Calculated properties

DFT-LDA run on NbTaK2S6 (P4/mmm) finished: volume = 22 Å³ per atom
GGA-PBE run on Al2AsSb (C222), -4.5% uniaxial strain along [100] finished: volume = 26 Å³ per atom
GGA-PBE run on CuSiSb2 (P4/mmm) finished: volume = 21 Å³ per atom
r2SCAN meta-GGA run on B2 RuTi (Pm-3m), +3% uniaxial strain along [001] finished: volume = 15 Å³ per atom [measured: unstrained RuTi (Pm-3m): volume 14.47 Å³/atom (diffraction)]
GGA-PBEsol run on SnCuAg2 (P-6m2) finished: volume = 17 Å³ per atom
MACE-MPA-0 (machine-learned potential) run on In4Ag (Ccce) finished: volume = 26 Å³ per atom
PET-OMat-S (machine-learned potential) run on Al4ScBN6 (P3m1) finished: volume = 11 Å³ per atom
MACE-MPA-0 (machine-learned potential) run on Cu5Ag2Mn3 (P4/mmm), +1.6% biaxial strain in the (001) plane finished: volume = 14 Å³ per atom
PBE+rVV10L run on CoRu3 (Imm2), -3% uniaxial strain along [010] finished: volume = 13 Å³ per atom
GGA-PBE run on hexagonal zinc monoselenide finished: volume = 24 Å³ per atom [measured: volume 22.39 Å³/atom (diffraction)]
rev-vdW-DF2 run on MnI2 (C2/m) finished: volume = 33 Å³ per atom
r2SCAN meta-GGA run on Sr2MgTeO6 (P4/mmm), P4/mmm order with 67% unlike pairs finished: volume = 13 Å³ per atom
DFT-LDA run on Ru2Hf2AsP (P-6), +1% biaxial strain in the (0001) plane finished: volume = 15 Å³ per atom
PET-OMAD-S (machine-learned potential) run on AlInNSb (P3m1) finished: volume = 21 Å³ per atom
PET-OMat-S (machine-learned potential) run on ZrSi2 (Cmcm) finished: volume = 17 Å³ per atom [measured: volume 16.71 Å³/atom (diffraction)]
DFT-LDA run on Pb3HfTi2O9 (Cmmm), at 2 GPa finished: volume = 12 Å³ per atom
PBE+D3(BJ) run on ReMo2WS8 (P3m1) finished: volume = 17 Å³ per atom
GGA-PBE run on AlGaO3 (R-3), -1.2% uniaxial strain along [0001] finished: volume = 9 Å³ per atom
SevenNet-0+D3(BJ) (machine-learned potential) run on SnPbCa2F8 (P4mm) finished: volume = 15 Å³ per atom
DFT-LDA run on Sr2ZrNbO6 (I4/m), +2.4% biaxial strain in the (100) plane finished: volume = 13 Å³ per atom
r2SCAN meta-GGA run on B20 ruthenium monosilicide finished: volume = 13 Å³ per atom
GGA-PBE run on Cr3WN4 (P-6m2) (remark: doubtful) finished: volume = 9 Å³ per atom
PBE+U run on Fe5SrO8 (P4/m) finished: volume = 15 Å³ per atom
DFT-LDA run on LiNa5Se6 (P-62m), at 4.5 GPa finished: volume = 21 Å³ per atom
SevenNet-l3i5 (machine-learned potential) run on AlGaCu2O4 (P-3m1) finished: volume = 11 Å³ per atom
PET-OMat-S (machine-learned potential) run on SnO (C2/m) finished: volume = 19 Å³ per atom [measured: SnO (P4/nmm): volume 18.13 Å³/atom (296 K, diffraction)]
revPBE+U run on Ti4LaSr2NaO12 (P-42m), -0.8% biaxial strain in the (001) plane finished: volume = 12 Å³ per atom
EAM (force field) run on hcp elemental tantalum (P6_3/mmc) (remark: doubtful: it relaxed to a cell whose proportions differ from the given one's by over 8%) finished: volume = 18 Å³ per atom [measured: Ta (P-421m): volume 18.41 Å³/atom (diffraction)]
PBE+D3(BJ) run on TiTaS2Se2 (P3m1) finished: volume = 20 Å³ per atom
DFT-LDA run on nickel monosilicide (Pmmn) finished: volume = 11 Å³ per atom [measured: NiSi (Pnma): volume 12.15 Å³/atom (diffraction)]
GGA-PBEsol run on TiHf3N4 (P2_1/m), +1.2% biaxial strain in the (100) plane finished: volume = 11 Å³ per atom
PET-MAD-S 1.6 (machine-learned potential) run on PdPt (Imma) finished: volume = 15 Å³ per atom